{"compound": "Ba3 Hf1 O9 Zr2", "space_group": "P4/mmm, tetragonal", "method": "PBE", "remark": "doubtful", "hole mass (harmonic mean over directions) [m_e]": 1.221}
{"compound": "rock salt lithium bromide", "space_group": "Fm-3m, cubic", "method": "PBEsol", "computed band gap [eV]": 4.96, "expt.": "band gap 7.6 eV"}
{"compound": "MgBi2TiO6", "space_group": "R-3", "system": "+1.5% biaxial strain in the (0001) plane", "method": "PBEsol", "energy relative to the unstrained cell [meV/atom]": 4.064, "mean in-plane stress, positive in tension [GPa]": 3.866}
{"compound": "Cd2 Se4 Te1 Zn3", "space_group": "Imm2, orthorhombic", "system": "under biaxial strain of +1.5% in the (001) plane", "method": "PBE", "volume [Å³/atom]": 27.4}